DFT results

PbFeO2F (P4mm, no. 99) | r2SCAN+U | formation energy from the elements: -1.9 eV per atom
Cs2HgPdF6 (I4/mmm, no. 139) | r2SCAN+rVV10 | magnetic moment per atom: 0.0 Bohr magnetons per atom
CeMn2Ge2N (P4/mmm, no. 123) | DFT (r2SCAN) | ρ: 7.23 g cm⁻³ | energy relative to competing phases: 42 meV/atom | energy of cohesion: 4.50 eV per atom | D(E_F): 0.45 per eV per atom
LaCeAl2O6 (R32, no. 155) | DFT (r2SCAN) | energy relative to competing phases: 0 meV/atom
caesium tetrachloromercurate (Cs2HgCl4) (P2_1/m, no. 11) | r2SCAN+rVV10 | ρ: 4.25 g cm⁻³ | energy relative to competing phases: 19 meV/atom | energy of cohesion: 2.80 eV per atom
LuIr2Si2 (P4/nmm) | DFT (r2SCAN) | magnetic moment per atom: 0.0 Bohr magnetons per atom
silver bismuth ditelluride (AgBiTe2) (R-3m, no. 166) | DFT (r2SCAN) | ρ: 8.01 g cm⁻³ | energy relative to competing phases: 22 meV/atom | energy of cohesion: 2.61 eV per atom; vs lab value: AgBiTe2 (room-temperature phase, hexagonal): density 8.3 g/cm³ (298 K, not thermodynamically stable, X-ray)
Os2ZrSi (Fm-3m) | r2SCAN+rVV10 | calculated E_g: 0.6 eV
KCdBr3 (Pnma, no. 62) | HSEsol | formation energy from the elements: -1.4 eV per atom
Ca5Ru9Si4 (R-3m, no. 166) | DFT (r2SCAN) | formation energy from the elements: -0.3 eV per atom
KNa2Cu3Te3 (P4/nmm, no. 129) | r2SCAN+rVV10 | magnetic moment per atom: 0.0 Bohr magnetons per atom
beryllium diboride (BeB2) (F-43m, no. 216) | DFT (PBE) | B_0: 218 GPa; vs lab value: BeB2 (P6/mmm): bulk modulus 163 GPa (ceramic, contains a small amount of Be2B, sample density 2.25 g/cm3)
LaMn6GaSn5 (R3m, no. 160) | DFT (r2SCAN) | maximum local magnetic moment: 3.75 μB | magnetisation μ_0M: 0.00 T | magnitude of the spin polarisation P at the Fermi energy: 0.0 % | energy of the lowest non-ferromagnetic order relative to the ferromagnetic state: -18 meV per magnetic atom
CsPO2F2 (Pnma) | PBE0 | formation energy from the elements: -2.6 eV per atom
K5NaP2 (P3m1, no. 156) | r2SCAN+rVV10 | formation energy from the elements: -0.3 eV per atom
Sr3Cu2Sc2O5S2 (I4/mmm) | r2SCAN+rVV10 | formation energy from the elements: -2.7 eV per atom
Ca2WC2 (Pnma) | DFT (r2SCAN) | formation energy from the elements: 0.1 eV per atom
pyrite-type ruthenium ditelluride | DFT (r2SCAN) | ρ: 8.85 g cm⁻³ | energy relative to competing phases: 11 meV/atom | energy of cohesion: 4.00 eV per atom; vs lab value: density 9.066 g/cm³ (pyrite)
Ca2H(BH4)3 (Cm, no. 8) | DFT (r2SCAN) | magnetic moment per atom: 0.0 Bohr magnetons per atom
zirconium trihydride (ZrH3) (Fm-3m, no. 225) | DFT (PBE) | formation energy from the elements: -0.3 eV per atom
AgSn3SbTe5 (P3m1) | r2SCAN+rVV10 | average volume per atom: 32 A^3/atom
KNaPdS2 (Pmmn) | r2SCAN+rVV10 | formation energy from the elements: -1.0 eV per atom
SmPd6In (I4/mmm) | DFT (PBEsol) | ρ: 11.43 g cm⁻³ | D(E_F): 0.34 per eV per atom
Cu2CdSiS4 (Pmn2_1, no. 31) | DFT (PBE) | average volume per atom: 20 A^3/atom; vs lab value: volume 19.24 Å³/atom (diffraction)